Q: What does PBE+D3(BJ) give for Nb2Se3Te in P3m1?
A: The crystal density is 7.030 g/cc, the average distance from each atom to its closest neighbor is 2.627 angstrom, the unit-cell edge length a is 3.479 angstrom, the unit-cell parameter c is 24.80 angstrom and the average nearest-neighbor distance at the 6-coordinate Nb site is 2.644 angstrom.

Q: What does PBE+D3(BJ) give for ordered Ge0.5Si0.5O2 in P21 (+3% axial strain in the [100] direction)?
A: The cell volume per atom is 13.5 Å³ per atom.

Task: estimate the PBEsol result for VTaO4 in P-4m2 (at 2.5 GPa).
Answer: unit-cell edge length a 3.419 angstrom, unit-cell parameter c 4.973 angstrom, crystal density 8.452 g/cc, average distance from each atom to its closest neighbor 1.986 angstrom and average nearest-neighbor distance at the 8-coordinate V site 2.137 angstrom

Task: estimate the GW (G0W0 from PBEsol) result for cubic double perovskite Ba2YBiO6 (with the lattice vectors of Ba2YNbO6).
Answer: calculated band gap 4.14 eV

Task: estimate the PBE result for Cd2BiTaO6 in R-3.
Answer: unit-cell edge length a 5.821 angstrom, unit-cell parameter c 14.53 angstrom, crystal density 8.308 g/cc, average distance from each atom to its closest neighbor 2.095 angstrom, distance from bismuth to the closest atom in its first coordination shell 2.383 angstrom and distance from Bi to its farthest first-shell neighbor 2.383 angstrom

Task: estimate the GFN1-xTB (tight binding) result for InGa2P3 in P63mc.
Answer: C44 28.81 GPa, Hill-averaged Poisson ratio 0.289, empirically estimated Vickers hardness 5.319 GPa, speed of sound (longitudinal, polycrystalline) 5.385 km/s, aggregate shear-wave velocity VS 2.932 km/s and θD from elastic constants 340.2 K

Task: estimate the PBE result for Mg3SSe2 in P3m1 (-1.5% axial strain in the [11-20] direction).
Answer: cell volume per atom 25.4 Å³ per atom

Q: What does PBE give for WGa2B2 in Imm2 (under biaxial strain of -2.4% in the (100) plane) (remark: doubtful)?
A: The density of states N(E) averaged over approximately EF ± 0.2 eV is 0.061 states/eV per atom and the elastic strain energy is 16.74 meV atom⁻¹.

Q: What does r2SCAN give for NbCuBr2F in P2/m?
A: The average nearest-neighbor distance at the 2-coordinate Nb site is 2.050 angstrom.

Task: estimate the optB86b-vdW result for 2H-SiC in P63mc.
Answer: calculated smallest direct gap 3.984 eV
When SiC (3C, F-43m) is measured, the smallest direct gap is 6.0 eV (298 K).

Q: What does HSE06@PBE give for InGaAlN3 in Cm (-2.4% biaxial strain in the (010) plane)?
A: The calculated band gap is 2.57 eV.

Q: What does PBEsol give for TiNiSi2 in Pmn21?
A: The density of states N(E) averaged over approximately EF ± 0.2 eV is 0.369 states/eV per atom.

Q: What does PBE give for PrMn5Sn in Pnma?
A: The unit-cell edge length a is 8.411 angstrom, the b-axis lattice constant is 5.087 angstrom and the unit-cell parameter c is 10.77 angstrom.

Q: What does r2SCAN give for Lu2Fe3Si5 in Ibam?
A: The cell volume per atom is 14.1 Å³ per atom.

Task: estimate the PET-MAD-S 1.6 (machine-learned potential) result for a nanosheet of HfO2 (ε_biax = +2.4% in plane).
Answer: wavenumber of the lowest-lying optical phonon at the Brillouin zone centre (negative if imaginary) 226.5 1/cm

Q: What does r2SCAN give for Ga2AlP3 in P3m1?
A: The mh* (harmonic average over directions) is 0.264 m_e.

Q: What does rSCAN give for a nanosheet of ordered SnSe1.5Te0.5 (remark: doubtful: it includes the strain energy of another functional's geometry)?
A: The formation enthalpy is -0.31 eV/atom.

Q: What does PBEsol give for Ga3NAs2 in P3m1?
A: The crystal density is 5.503 g/cc, the average distance from each atom to its closest neighbor is 2.202 angstrom, the unit-cell edge length a is 3.746 angstrom, the unit-cell parameter c is 9.264 angstrom and the average nearest-neighbor distance at the 4-coordinate N site is 2.149 angstrom.

Q: What does PBEsol give for B19 AuCd in Pmma?
A: The unit-cell edge length a is 4.761 angstrom, the b-axis lattice constant is 3.064 angstrom, the crystal density is 14.08 g/cc, the average distance from each atom to its closest neighbor is 2.902 angstrom and the minimum nearest-neighbour distance for Au is 2.902 angstrom.
In the lab, it shows a = 4.764, b = 3.154, c = 4.864 Å (diffraction, on the paper's own axes). In the lab, AuCd (trigonal, P31m) shows a density of 14.02 g/cm³ (298 K, X-ray density, X-ray diffraction).

Q: What does SevenNet-0 (machine-learned potential) give for CuGaCr2Se6 in R3 (remark: doubtful: it relaxed to a cell whose proportions differ from the given one's by over 8%)?
A: The C44 is 1.51 GPa.

Task: estimate the PBE+D3(BJ) result for WVS4 in P-6m2 (-1% biaxial strain in the (0001) plane).
Answer: unit-cell edge length a 3.115 angstrom, unit-cell parameter c 11.88 angstrom, crystal density 6.037 g/cc, average distance from each atom to its closest neighbor 2.366 angstrom, distance from vanadium to the closest atom in its first coordination shell 2.334 angstrom and distance from V to its farthest first-shell neighbor 2.334 angstrom

Task: estimate the GFN1-xTB (tight binding) result for hcp Sn (at 1.5 GPa) (remark: without LO-TO splitting).
Answer: highest-frequency Γ mode without LO–TO splitting 240 1/cm
In experiments on Sn (β-Sn, I41/amd), the highest zone-centre phonon is 126.6 cm⁻¹ (Γ5 mode, zero-pressure value of fit to pressure data, Raman spectroscopy).

Task: estimate the PBE+D3(BJ) result for ZrTe2 in P-3m1 (under biaxial strain of +1% in the (0001) plane).
Answer: strain along the (0001) plane normal -0.475 %

Task: estimate the GFN1-xTB (tight binding) result for SnSi6C7 in R3m (+4.5% shear strain between [0001] and [1-100]).
Answer: calculated band gap 1.65 eV

Task: estimate the PBE result for NbVNi6 in C2/m (+2% uniaxial strain along [001]).
Answer: density of states N(E) averaged over approximately EF ± 0.2 eV 0.536 states/eV per atom

Task: estimate the PBEsol result for Ba2ZnTeO6 in Fm-3m (under biaxial strain of +2% in the (001) plane).
Answer: crystal density 6.818 g/cc, average distance from each atom to its closest neighbor 2.147 angstrom, distance from oxygen to the closest atom in its first coordination shell 1.955 angstrom, distance from O to its farthest first-shell neighbor 2.198 angstrom and strain along the (001) plane normal -2.232 %

Task: estimate the PBE result for HfWO4 in Pc.
Answer: formation enthalpy -2.52 eV/atom

Q: What does MACE-MPA-0 (machine-learned potential) give for Zn6S2Se3Te in P3m1?
A: The formation enthalpy is -0.69 eV/atom.

Q: What does LAK give for SrTiO3 in P4mm?
A: The cell volume per atom is 12.3 Å³ per atom.
Measurements on SrTiO3 (Pm-3m) find a volume of 11.91 Å³/atom (diffraction).

Q: What does LDA give for tetragonal GeO2 (+0.8% axial strain in the [100] direction)?
A: The cell volume per atom is 9.1 Å³ per atom.
In experiments on unstrained GeO2 (P42/mnm), the volume is 9.22 Å³/atom (diffraction).

Task: estimate the PBE result for ordered Hf0.25Ti0.75Si in Pm (+3% axial strain in the [010] direction).
Answer: cell volume per atom 15.7 Å³ per atom

Task: estimate the SevenNet-l3i5+D3(BJ) (machine-learned potential) result for Al2PSb in R3m (at 4 GPa).
Answer: wavenumber of the lowest-lying optical phonon at the Brillouin zone centre (negative if imaginary) 63.62 1/cm